{"compound": "GaNbO4", "space_group": "No. 12", "system": "-0.75% isotropic strain within the (010) plane", "method": "PET-OMat-S (machine-learned potential)", "volume [Å³/atom]": 13, "expt.": "unstrained GaNbO4 (C2): volume 12.59 Å³/atom (diffraction)"}
{"compound": "TiPdNi2Si4", "space_group": "No. 6", "system": "sheared by +1.8% between the [001] and [010] axes", "method": "DFT-PBE", "density of states within about 0.2 eV of the Fermi level [states/eV per atom]": 0.571}
{"compound": "VOBr", "system": "2D slab, biaxially strained in plane by -0.75%", "method": "MACE-MPA-0 (machine-learned potential)", "energy relative to the unstrained cell [meV/atom]": 1.106, "mean in-plane stress, positive in tension [N/m]": -1.050}
{"compound": "TiScO3", "space_group": "R3c", "method": "SevenNet-l3i5 (machine-learned potential)", "bulk modulus [GPa]": 185}
{"compound": "O3-NaCrO2", "system": "keeping the NaGaO2 lattice", "method": "DFT-PBEsol", "mean distance to the nearest neighbour [Å]": 2.103, "mean distance from the Cr site to its 6 nearest neighbours [Å]": 2.012}
{"compound": "TeMoO6", "system": "2D slab, keeping the WMoO6 lattice", "method": "DFT-PBEsol", "remark": "doubtful", "work function [eV]": 8.1}
{"compound": "Fe2Ni5", "space_group": "R-3m", "system": "-0.75% biaxial strain in the (11-20) plane", "method": "DFT-PBEsol", "density of states within about 0.2 eV of the Fermi level [states/eV per atom]": 1.395, "spin polarisation near the Fermi level [%]": -52.88, "largest spin moment on one atom [μB]": 2.322, "energy relative to the unstrained cell [meV/atom]": 1.436, "mean in-plane stress, positive in tension [GPa]": -2.849}
{"compound": "WNbC2", "space_group": "P4/mmm", "system": "on the lattice of TaNbC2", "method": "DFT-PBEsol", "density of states within about 0.2 eV of the Fermi level [states/eV per atom]": 0.424, "mean Fermi velocity [10⁵ m/s]": 7.819, "shear modulus (Hill average) [GPa]": 184.0, "Young's modulus (Hill average) [GPa]": 459.4, "elastic constant C11 [GPa]": 527.2, "elastic constant C12 [GPa]": 253.8}